{"compound": "hexagonal LiO", "method": "r2SCANh", "calculated largest energy gap near the Fermi level [eV]": 3.955, "calculated gap between the highest occupied and lowest unoccupied levels [eV]": 3.955, "experiment": "optical gap = 3.0 eV (powder, 295 K, UV/Vis diffuse reflectance)"}
{"compound": "MgZrZnSn", "space_group": "P-1", "method": "PET-MAD-S 1.6 (machine-learned potential)", "volume [Å^3/atom]": 19.7}
{"compound": "In₂Ga₃As₂Sb₃", "space_group": "Imm2", "method": "PET-OMAD-S+D3(BJ) (machine-learned potential)", "volume [Å^3/atom]": 27.4}
{"compound": "Sr2PbSn3Se9", "space_group": "C2", "method": "PBEsol", "volume [Å^3/atom]": 30.6}
{"compound": "(112̄0)-oriented MgPbSnSe₃ surface", "space_group": "P3m1", "system": "6.2 Å film", "method": "HSE06", "IP [eV]": 4.85}
{"compound": "Ti3AlC2", "space_group": "P63/mmc", "system": "Sn substituting for Ti (3-fold site), 1 in 24", "method": "HISS", "density of electronic states g(E) within roughly 0.4 eV on either side of the Fermi level [states/eV per atom]": 0.215}
{"compound": "Pd₃As", "space_group": "P1", "system": "substitutional lead impurity at the arsenic site (Pb_As), 1 in 8", "method": "LDA", "remark": "doubtful: it includes the strain energy of another functional's geometry", "substitution energy [eV]": 1.25}
{"compound": "(112̄0)-oriented SrHfB₂C₂ surface", "space_group": "P3̄m1", "system": "4.4 Å film", "method": "r²SCAN", "density of electronic states g(E) within roughly 0.2 eV on either side of the Fermi level [states/eV per atom]": 0.474}